First-principles data

CsKTeBr4I2 [I-4m2] by r2SCAN → average ε_∞ 4.122, zero-frequency electronic refractive index (directional average) 2.030
Hf3TiSe5Te3 [P3m1], at 8 GPa by BEEF-vdW → volume per atom 23.0 Å^3/atom
triclinic ordered PtI₀.₅Br₁.₅ [P1, no. 1], biaxially strained by -2% in the (001) plane by PBEsol (remark: without LO-TO splitting) → highest Γ-point phonon frequency 245 cm⁻¹
Zr3Sc2Zn [P4/mmm] by PBEsol → volume per atom 21.0 Å^3/atom
tetragonal Rh₄Cu [I4/m, no. 87] by SOGGA → average DOS within approximately ±0.4 eV of the Fermi level 1.244 states/eV per atom
triclinic HfSnTe₃S [P1̄, no. 2] by r²SCAN+D3(BJ) → ρ 6.399 g/cm^3, average distance from each atom to its closest neighbor 2.767 Å, lattice parameter a 7.076 Å, b-axis length 7.702 Å, c-axis lattice parameter 8.041 Å, mean separation ⟨d⟩ between sulfur and its 3 closest neighbors 2.618 Å
Pb4SiGe3 [P3m1] by PET-OMAD-S (machine-learned potential) → lowest zone-center optical phonon frequency (negative if imaginary) 20.09 cm⁻¹
CrB4 [Pnnm] by vdW-DF-cx (remark: doubtful: it includes the strain energy of another functional's geometry) → E_f -0.37 eV/atom
orthorhombic cobalt disilicide [Cmce, no. 64] by r²SCAN+SOC → volume per atom 12.2 Å^3/atom; vs lab value: CoSi2 (Fm-3m): volume = 12.87 Å³/atom (diffraction)
orthorhombic copper germanate, biaxially strained by +0.5% in the (001) plane by HSE03 (remark: not the ground state) → net spin moment 0.20 μ_B/atom
orthorhombic ordered W₀.₇₅Mo₀.₂₅C [Cmm2, no. 35] by PBEsol → room-temperature resistivity 10.5 μΩ·cm
tetragonal LuMgNO [P4/mmm, no. 123], biaxially strained by +2% in the (110) plane by r2SCAN (remark: doubtful) → average ε_∞ 5.808, zero-frequency electronic refractive index (directional average) 2.410
orthorhombic Rh₃AsP [I2₁2₁2₁, no. 24] by optPBE-vdW → volume per atom 15.1 Å^3/atom
stannite Cu₂HgGeS₄ [I4̄2m, no. 121], biaxially strained by -1% in the (110) plane by PBE0 → calculated minimum vertical band gap 1.766 eV; vs lab value: unstrained Cu2HgGeS4 (high-temperature orthorhombic, Pmn21): band gap = 1.6 eV
monoclinic HfTiSe₂Te₂ [P2/m, no. 10], -2% strain applied along the [010] axis by optB88-vdW → average DOS within approximately ±0.2 eV of the Fermi level 0.281 states/eV per atom, energy relative to the unstrained structure 2.697 meV per atom, uniaxial stress (tension positive) -1.585 GPa
monoclinic Pb₂CdSn₃Se₆ [C2/m, no. 12] by PET-MAD-S 1.6 (machine-learned potential) → lowest zone-center optical phonon frequency (negative if imaginary) -27.70 cm⁻¹
tetragonal BaCu₂O₂ [I4₁/amd, no. 141] by DSH+SOC → calculated minimum vertical band gap 3.403 eV
orthorhombic TiIr₅ [Cmmm, no. 65] by HSE03 → calculated VBM–CBM gap 0.00 eV
tetragonal Na₃H₂At [I4/mmm, no. 139] by PBEsol → ε_s 10.0
tetragonal HfZr₂PbO₈ [I4̄2m, no. 121], 7.5 GPa by r2SCAN (remark: without LO-TO splitting) → highest Γ-point phonon frequency 704 cm⁻¹
rhombohedral CaSnSe₂ [R3̄m, no. 166] by BEEF-vdW → lowest zone-center optical phonon frequency (negative if imaginary) 50.32 cm⁻¹
Cd3Mg2Te5 [R3m] by WC → E_f -0.52 eV/atom
NiC2N2SeS [Cm] by mBJ (remark: doubtful) → hole conductivity effective mass (directional harmonic mean) 0.869 m_0
tetragonal titanium orthosilicate [I4̄, no. 82] by mBEEF (remark: doubtful) → hole conductivity effective mass (directional harmonic mean) 1.710 m_0
trigonal Mg₃HgSe₂Te₂ [P3m1, no. 156] by PBEsol → lowest zone-center optical phonon frequency (negative if imaginary) 22.20 cm⁻¹
tetragonal MoPd₈ [I4/mmm, no. 139] by EAM (force field) → volume per atom 15.1 Å^3/atom
trigonal ZnNbF₆ [P312, no. 149] by LDA (remark: doubtful: a missing or small moment may come from starting with too little spin, or none) → average DOS within approximately ±0.2 eV of the Fermi level 1.312 states/eV per atom
rhombohedral Sc₄Ga₃N₇ [R3̄m, no. 166] by PBEsol → volume per atom 10.4 Å^3/atom
rhombohedral MgAl₄As₄Se [R3m, no. 160] by evGW0@r²SCAN → calculated VBM–CBM gap 2.25 eV
LiAgSe [F-43m], on the lattice of LiAgTe by LDA (remark: without LO-TO splitting) → highest Γ-point phonon frequency 177 cm⁻¹
La2Si2O7 [C2/m], on the lattice of La2Ti2O7 by PBEsol → calculated VBM–CBM gap 4.24 eV
Ga3AlBAs5 [Imm2] by PET-OMAD-S (machine-learned potential) → volume per atom 20.7 Å^3/atom